## SrAuP (No. 187)
PET-OMat-S (machine-learned potential) results
remark: without LO-TO splitting
highest Γ-point phonon frequency: 199 1/cm

## MoPt4 (No. 166)
EAM (force field) results
remark: without LO-TO splitting
highest Γ-point phonon frequency: 180 1/cm

## Y4BiS3 (I4/mmm)
HSEsol results
remark: without LO-TO splitting
highest Γ-point phonon frequency: 342 1/cm

## La2Co2Si (No. 166)
MACE-MPA-0 (machine-learned potential) results
remark: without LO-TO splitting
highest Γ-point phonon frequency: 359 1/cm

## Zr5Ge (No. 189)
MACE-MPA-0 (machine-learned potential) results
remark: without LO-TO splitting
highest Γ-point phonon frequency: 188 1/cm

## NbVPt14 (No. 2)
PBEsol results
remark: without LO-TO splitting
highest Γ-point phonon frequency: 218 1/cm

## Cd2As2O7 (No. 2)
PBEsol results
remark: without LO-TO splitting
highest Γ-point phonon frequency: 905 1/cm

## C18H12N2Se2 (P-1)
r2SCAN+D3(BJ) results
remark: doubtful: it relaxed to a cell whose proportions differ from the given one's by over 8%; without LO-TO splitting
highest Γ-point phonon frequency: 3318 1/cm

## Ca2YO3 (P-3m1)
MACE-MPA-0 (machine-learned potential) results
remark: without LO-TO splitting
highest Γ-point phonon frequency: 370 1/cm

## Mg5Hf3 (No. 139)
MACE-MPA-0 (machine-learned potential) results
remark: without LO-TO splitting
highest Γ-point phonon frequency: 248 1/cm

## Li2CN2 (No. 139), ε_biax = +0.5% in the (001) plane
PBEsol results
remark: without LO-TO splitting
highest Γ-point phonon frequency: 2069 1/cm
experiment: unstrained Li2CN2 (I4/mmm): highest zone-centre phonon 2035 cm⁻¹ (powder, diffuse-reflectance FTIR)

## Sn2Ge5Se7 (No. 166)
MACE-MPA-0 (machine-learned potential) results
remark: without LO-TO splitting
highest Γ-point phonon frequency: 182 1/cm

## Zr10PdPt (No. 12)
PBEsol results
remark: without LO-TO splitting
highest Γ-point phonon frequency: 207 1/cm

## Mn2GeBr6 (P-31m)
r2SCAN+rVV10 results
remark: without LO-TO splitting
highest Γ-point phonon frequency: 209 1/cm

## La2Au6Zn (No. 164)
PBEsol results
remark: without LO-TO splitting
highest Γ-point phonon frequency: 197 1/cm

## Li3PO4 (No. 62), ε_biax = +3% in the (010) plane
PET-OMAD-S (machine-learned potential) results
remark: without LO-TO splitting
highest Γ-point phonon frequency: 1101 1/cm
experiment: unstrained Li3PO4 (Pnma): highest zone-centre phonon 1153 cm⁻¹ (powder, infrared absorption)

## Ca4Au4AsPBi2 (No. 156)
SevenNet-0 (machine-learned potential) results
remark: without LO-TO splitting
highest Γ-point phonon frequency: 174 1/cm

## Nb9Ir (No. 12)
PET-OMat-S (machine-learned potential) results
remark: without LO-TO splitting
highest Γ-point phonon frequency: 236 1/cm

## Au3Sn (No. 225)
PET-OMat-S (machine-learned potential) results
remark: without LO-TO splitting
highest Γ-point phonon frequency: 96 1/cm

## CeIr3B (No. 221)
PBEsol results
remark: without LO-TO splitting
highest Γ-point phonon frequency: 562 1/cm

## Ca2LaTaO6 (No. 148)
PBEsol results
remark: without LO-TO splitting
highest Γ-point phonon frequency: 754 1/cm

## Pb3Sn2ZnS6 (No. 12)
r2SCAN results
remark: without LO-TO splitting
highest Γ-point phonon frequency: 335 1/cm

## HgIn4Sb4S (No. 160)
PET-OMat-S (machine-learned potential) results
remark: without LO-TO splitting
highest Γ-point phonon frequency: 276 1/cm

## Nb4W2CoCu (No. 166)
PBEsol results
remark: without LO-TO splitting
highest Γ-point phonon frequency: 216 1/cm

## K2PdH6 (No. 225)
SOGGA results
remark: without LO-TO splitting
highest Γ-point phonon frequency: 1958 1/cm

## SbAl7P2As6 (No. 6)
PET-OMAD-S (machine-learned potential) results
remark: without LO-TO splitting
highest Γ-point phonon frequency: 439 1/cm

## CS2 (P42/mnm), at 2 GPa
LDA results
remark: without LO-TO splitting
highest Γ-point phonon frequency: 1525 1/cm
experiment: CS2 (Cmce) at ambient pressure: highest zone-centre phonon 1530 cm⁻¹ (ATR infrared)

## SrY4Ag5 (P4/mmm)
PET-OMat-S (machine-learned potential) results
remark: without LO-TO splitting
highest Γ-point phonon frequency: 143 1/cm

## Au2Ag6Sb (No. 71)
PBEsol results
remark: without LO-TO splitting
highest Γ-point phonon frequency: 160 1/cm

## Zr2Nb2Si3 (No. 12)
PBEsol results
remark: without LO-TO splitting
highest Γ-point phonon frequency: 454 1/cm

## NiSi2 (Fm-3m), +1.5% biaxial strain in the (001) plane
LDA results
remark: without LO-TO splitting
highest Γ-point phonon frequency: 358 1/cm

## LaScO3 (No. 156)
MACE-MPA-0 (machine-learned potential) results
remark: without LO-TO splitting
highest Γ-point phonon frequency: 560 1/cm